Calculated properties

- fluorite TbO2 [Fm-3m], 4f electrons in the valence: PBE0 calculated Eg 3.3 eV; vs expt.: optical gap 2.0 eV (for charge transfer from O 2p to Tb 4f, at an unstated temperature, by diffuse reflectance)
- Magnéli phase tetratitanium heptoxide: r2SCAN+D3 (remark: in its own antiferromagnetic order) total magnetic moment per atom 0.0 μB per atom